Within rSCAN, NiVSi (#216) is found to have a DOS near E$_F$ (about ±0.2 eV) of 1.161 states/eV per atom, an average Fermi velocity of 1.418 10⁵ m/s, a spin polarization ratio near the Fermi energy of 95.76 % and a largest local spin magnetic moment μ$_{spin}$ of 0.926 μB.
A freestanding sheet of SnHfSe$_4$ was studied in vdW-DF2 (remark: doubtful: it includes the strain energy of another functional's geometry), where its ΔH$_f$ equals -0.63 eV atom⁻¹.
Within PBEsol, trigonal Te (P3121) (-1% biaxial strain in the (0001) plane) is found to have a mean atomic volume of 31.4 Å3/atom. As measured, unstrained Te (P3121) has a volume of 34.00 Å³/atom (diffraction).
Within PET-OMAD-S (machine-learned potential), B$_6$Sb (#166) (remark: without LO-TO splitting) is found to have a maximum zone-center phonon frequency (no LO-TO splitting) of 963 cm-1.
cubic CsPbBr3 (Pm-3m) was studied in CHGNet 0.3.0 (machine-learned potential), where its mean atomic volume equals 43.8 Å3/atom. Measurements on CsPbBr3 (Pm-3m) find a volume of 40.45 Å³/atom (diffraction).
Within PET-MAD-S 1.6 (machine-learned potential), Si2GeSn (Pmm2) (+2% biaxial strain in the (001) plane) (remark: without LO-TO splitting) is found to have a maximum zone-center phonon frequency (no LO-TO splitting) of 436 cm-1.
GeC (#187) was studied in GFN1-xTB (tight binding), where its DOS near E$_F$ (about ±0.2 eV) equals 0.519 states/eV per atom, its average Fermi velocity equals 6.729 10⁵ m/s and its energy difference ΔE with respect to the Cm phase equals 1094 meV atom⁻¹.
CoAuLaGe$_2$ (#119) was studied in r2SCAN, where its DOS near E$_F$ (about ±0.2 eV) equals 0.298 states/eV per atom, its spin polarization ratio near the Fermi energy equals -2.11 % and its largest local spin magnetic moment μ$_{spin}$ equals 1.699 μB.
HfTiO4 (Pmmm) (-3.6% uniaxial strain along [100], other dimensions held) was studied in r2SCAN (remark: doubtful), where its conduction-band effective mass equals 0.86 m₀.
Within PBE, Mg$_2$GeSiN$_4$ (#7) (ε_[001] = +0.75%, uniaxial) is found to have a mean atomic volume of 11.5 Å3/atom.
Within r2SCAN, NbWSi4 (Amm2) (+1.2% biaxial strain in the (010) plane) is found to have a calculated electronic band gap of 0.00 eV.
B2 PbTe was studied in r2SCAN, where its mean atomic volume equals 31.7 Å3/atom. In the lab, PbTe (Fm-3m) shows a volume of 33.73 Å³/atom (diffraction).